Task: estimate the r²SCAN result for the Si_P defect in IPTi in P3m1 (1 of 9 replaced).
Answer: theoretical widest band gap in the vicinity of the Fermi level 0.658 eV and theoretical energy gap between occupied and unoccupied states 0.000 eV

Task: estimate the HSE result for a neutral Ba vacancy in BaZrO3 in P4/mmm (under +1.5% of biaxial strain in the (001) plane, 30-atom cell).
Answer: theoretical widest band gap in the vicinity of the Fermi level 3.929 eV, theoretical energy gap between occupied and unoccupied states 0.000 eV, total spin moment ms of the cell 2 Bohr magnetons and largest single-site spin moment (m_max) 0.271 Bohr magnetons
As measured, undoped BaZrO3 (perovskite, Pm-3m) has a band gap of 5.0 eV (powder, optical spectroscopy).

Task: estimate the HSE06@PBE result for zinc blende SZn.
Answer: theoretical widest band gap in the vicinity of the Fermi level 3.399 eV and theoretical energy gap between occupied and unoccupied states 3.399 eV
Measurements on SZn (F-43m) find a band gap of 3.6 eV (sphalerite, at Γ).

Q: What does HSE06@PBE give for the neutral v_S defect (next to 3 Cd and 1 Mg) in CdMg₃S₃Te in P3m1 (calculated in a cell of 32 atoms)?
A: The theoretical widest band gap in the vicinity of the Fermi level is 1.519 eV and the theoretical energy gap between occupied and unoccupied states is 1.519 eV.

Task: estimate the GGA-PBE result for the neutral v_Hf defect in anatase HfO₂ in I4₁/amd (calculated in a cell of 30 atoms).
Answer: theoretical widest band gap in the vicinity of the Fermi level 3.783 eV and theoretical energy gap between occupied and unoccupied states 0.333 eV
When undoped HfO2 (phase not stated) is measured, the band gap is 5.6 eV.

Task: estimate the r2SCAN0+D4 result for the Cu_Zn defect in α-PbO2-type F₂Zn (doped with 12.5% copper) (remark: doubtful).
Answer: theoretical widest band gap in the vicinity of the Fermi level 6.058 eV
Measurements on undoped F2Zn (P42/mnm) find a band gap of 7.0 eV.

Task: estimate the HSE result for the neutral v_H defect (site 1 of 2) in H₂LiN in C2 (calculated in a cell of 32 atoms) (remark: doubtful).
Answer: theoretical widest band gap in the vicinity of the Fermi level 2.692 eV

Q: What does HSE give for vanadium on the Ti site in LuO₇ScTi₂ in C2 (doped with 25% vanadium) (remark: doubtful)?
A: The theoretical widest band gap in the vicinity of the Fermi level is 2.840 eV.

Task: estimate the GGA-PBE result for a neutral Sn vacancy in SnGeSSe in R3m (28-atom cell).
Answer: theoretical widest band gap in the vicinity of the Fermi level 0.420 eV and theoretical energy gap between occupied and unoccupied states 0.000 eV

Task: estimate the GGA-PBE result for the neutral v_Se defect (site 2 of 5) in SSe₅Zn₆ in P3m1 (calculated in a cell of 36 atoms).
Answer: theoretical widest band gap in the vicinity of the Fermi level 1.508 eV and theoretical energy gap between occupied and unoccupied states 1.508 eV

Task: estimate the HSE03 result for Cu2GaAlO4 in C2/m (under +2.4% of biaxial strain in the (10-10) plane).
Answer: theoretical widest band gap in the vicinity of the Fermi level 2.355 eV and theoretical energy gap between occupied and unoccupied states 2.355 eV
Experiment gives unstrained CuAl0.5Ga0.5O2 (alloy, R-3m) a band gap of 2.84 eV (optical absorption).

Task: estimate the TPSS result for calcite-type BO₃Sc.
Answer: theoretical widest band gap in the vicinity of the Fermi level 4.574 eV and theoretical energy gap between occupied and unoccupied states 4.574 eV